Calculated properties

orthorhombic GaAlPBi (space group Pmm2), using the GaAlPSb cell parameters / r²SCAN / calculated bandgap 0.2 eV
wurtzite ZnS (space group P63mc) / SG4 (remark: without LO-TO splitting) / highest phonon wavenumber at q = 0 (without LO–TO splitting) 336 cm^-1; vs expt.: ZnS (F-43m): highest zone-centre phonon 277.5 cm⁻¹ (16 K, Raman scattering)
3R-MoTe2, pressurized to 6 GPa / HSE / calculated bandgap 0.8 eV; vs expt.: MoTe2 (phase not stated) at ambient pressure: band gap 1.0 eV (bulk)
tetragonal FrGaO2 (space group I-42d), ε_biax = -1.2% in the (001) plane / r²SCAN (remark: without LO-TO splitting) / highest phonon wavenumber at q = 0 (without LO–TO splitting) 833 cm^-1
trigonal Cd2HgSe3 (space group P3m1) / sX-LDA / calculated minimum direct energy gap 0.621 eV
tetragonal TaIr2Cu (space group P4/mmm), using the TaCo2Cu cell parameters / r²SCAN / ρλ along the c-axis 26.45 10⁻¹⁶ Ω m²
GeSnS2Te2 (space group P3m1), on the lattice of TiSnS2Te2 / rVV10 (remark: without LO-TO splitting) / highest phonon wavenumber at q = 0 (without LO–TO splitting) 304 cm^-1
monoclinic ordered Al0.25Ga0.75Te0.25Se0.5S0.25 (space group Pm) / HSE06+D3(BJ) / volume 25 Å3/atom
tetragonal ordered CdSn0.5Si0.5Bi2 (space group I-42m) / HSE / calculated bandgap 0.0 eV
trigonal V2MoS5Te (space group P3m1) / LDA / mean density of states in a window of roughly ±0.2 eV centred on EF 0.577 states/eV per atom / spin polarisation near the Fermi level -27.70 % / largest on-site spin moment 0.607 μB
tetragonal Hf2NbRu2Cu (space group P4mm) / PET-OMat-S (machine-learned potential) / volume 17 Å3/atom
tetragonal ordered LiMg0.5Zn0.5As (space group P-4m2) / r²SCAN (remark: doubtful) / electron effective mass m* 0.18 m_e